β-NaFeO2-type zinc germanium nitride | PET-MAD-S 1.6 (machine-learned potential) | volume 11.3 Å³/atom; vs experiment: volume 11.40 Å³/atom (diffraction)
Hf4Ni [I4/m], at 6 GPa | r2SCAN | density of states within about 0.2 eV of the Fermi level 1.166 states/eV per atom
PdPt6Ti [P4/mmm] | LDA | density of states within about 0.2 eV of the Fermi level 0.943 states/eV per atom
Ta2V3Cr [R-3m] | HSE06 | lowest optical phonon at the zone centre (negative if imaginary) 170.6 cm⁻¹